## beta-OPb
PET-OMAD-S+D3(BJ) (machine-learned potential) results
volume: 17.7 Å³/atom
lab value: volume = 19.08 Å³/atom (diffraction)

## Co₂FePt₅ in Amm2
PET-OMat-S (machine-learned potential) results
volume: 14.2 Å³/atom

## NbS₆W₂ in Cm
rev-vdW-DF2 results
volume: 18.2 Å³/atom

## Ge₅S₅SeSn in P3m1, at 3 GPa
r2SCAN meta-GGA results
volume: 20.5 Å³/atom

## Ca₂NSbZn in P2₁/m, -0.5% equibiaxial strain in (100)
optB88-vdW results
volume: 21.9 Å³/atom

## Mg6Pd2AlGa in Pmm2, +1% uniaxial strain along [010]
HSE12s results
volume: 19.4 Å³/atom

## O₅RaSr₄ in C2/m
PET-MAD-S 1.6 (machine-learned potential) results
volume: 18.5 Å³/atom

## CaO₆SnTe in P312, +1% [1-100] uniaxial strain
HSE06 hybrid DFT results
volume: 13.5 Å³/atom

## B₄Ni₂Ta in Immm, at 4.5 GPa
r2SCAN meta-GGA results
volume: 8.4 Å³/atom

## AsO₁₆P₂SbSc₄ in Immm
DFT (PBEsol) results
volume: 10.4 Å³/atom

## Zr2HgGa in P4/mmm
r2SCAN meta-GGA results
volume: 19.8 Å³/atom

## Zn3HgSe4 in Fmm2, Amm2 order
DFT (PBEsol) results
volume: 23.9 Å³/atom

## Pb₄S₃Se₂Sn in I4/mmm, at 4 GPa
DFT (PBEsol) results
volume: 24.8 Å³/atom

## NpSi₂ in C2/c, +2% equibiaxial strain in (010)
DFT (PBEsol) results
volume: 18.2 Å³/atom

## C₃H₆N₁₀Te₃ in P1, at 2 GPa
r²SCAN+D3(BJ) results
volume: 11.8 Å³/atom

## GaIn₅Sb₆ in C222
r2SCAN meta-GGA results
volume: 34.1 Å³/atom

## Gd2S3-type O₃Sc₂ in Pnma
SevenNet-0 (machine-learned potential) results
volume: 10.5 Å³/atom
lab value: O3Sc2 (Ia-3): volume = 11.96 Å³/atom (diffraction)

## C₆SiSn in Amm2, +2% [010] uniaxial strain
r²SCAN+rVV10 results
volume: 15.8 Å³/atom

## zircon-type LuO₄V in I4₁/amd
r2SCAN meta-GGA results
volume: 12.8 Å³/atom
lab value: volume = 12.80 Å³/atom (298 K, diffraction)

## CoRh₅ in P4/mmm, -2% [001] uniaxial strain
DFT (PBEsol) results
volume: 13.0 Å³/atom

## Fe₂Ni₄S₃Se in Cm
r²SCAN+rVV10 results
volume: 12.3 Å³/atom

## Cd₃S₂Te₂Zn in R3m
MACE-MPA-0 (machine-learned potential) results
volume: 29.6 Å³/atom

## Se₂Si in Ibam, +0.75% [100] uniaxial strain
r²SCAN+D3(BJ) results
remark: doubtful: it relaxed to a cell whose proportions differ from the given one's by over 8%
volume: 28.0 Å³/atom
lab value: unstrained Se2Si (Ibam): volume = 28.25 Å³/atom (diffraction)

## Sn5C2Ge3 in R3m
PET-OMAD-S (machine-learned potential) results
volume: 23.0 Å³/atom